First-principles data

At the r²SCAN level, chalcopyrite copper indium telluride shows a lattice constant a of 6.233 Å, a lattice constant c of 12.48 Å, a density of 5.938 g/cm³, a mean distance to the nearest neighbour of 2.645 Å and a shortest distance from Cu to another atom of 2.585 Å. When it is measured, a = 6.179, c = 12.36 Å (tetragonal) and the density is 6.1 g/cm³ (chalcopyrite).
According to r²SCAN+D3(BJ), FeCl2F6 in R-3 has a lattice constant a of 7.236 Å, a lattice constant c of 8.767 Å, a density of 3.017 g/cm³, a mean distance to the nearest neighbour of 1.790 Å, a shortest distance from Cl to its first shell of neighbours of 1.894 Å and a longest distance from Cl to its first shell of neighbours of 1.894 Å.
According to GGA-PBEsol, SrIrRhO₆ in #162 has a lattice constant a of 5.249 Å, a lattice constant c of 10.30 Å, a density of 6.471 g/cm³ and a mean distance to the nearest neighbour of 2.006 Å.
According to r²SCAN, CaLaAl₄ in #216 has a lattice constant a of 8.061 Å, a density of 3.638 g/cm³ and a mean distance to the nearest neighbour of 3.010 Å.
According to r²SCAN, YLuSi₂ in #38 has a lattice constant a of 3.793 Å, a lattice constant b of 4.215 Å, a lattice constant c of 10.40 Å, a density of 6.390 g/cm³ and a mean distance to the nearest neighbour of 2.697 Å.
At the GGA-PBEsol level, V3PO7 in R3m (spins parallel) shows a lattice constant a of 8.028 Å, a lattice constant c of 6.810 Å, a density of 3.877 g/cm³ and a mean distance to the nearest neighbour of 1.726 Å.
At the r²SCAN level, Sr9Cd4Bi9 in Pbam (+1% biaxial strain in the (010) plane) shows a lattice constant a of 13.49 Å, a lattice constant b of 23.40 Å, a lattice constant c of 4.961 Å, a density of 6.614 g/cm³, a mean distance to the nearest neighbour of 3.168 Å and a shortest distance from Cd to its first shell of neighbours of 2.929 Å. In the lab, unstrained Sr9Cd4Bi9 (Ca9Mn4Bi9 type, Pbam) shows a density of 6.8 g/cm³ (X-ray diffraction).
According to HSE06+D3, CB₄Cl₆O in #160 (at 1.5 GPa) has a lattice constant a of 10.69 Å, a lattice constant c of 7.241 Å, a density of 1.975 g/cm³, a mean distance to the nearest neighbour of 1.608 Å, a shortest distance from C to its first shell of neighbours of 1.130 Å and a longest distance from C to its first shell of neighbours of 1.130 Å. When CB4Cl6O (R3m) at ambient pressure is measured, a = 11.15, c = 7.586 Å (292 K, diffraction).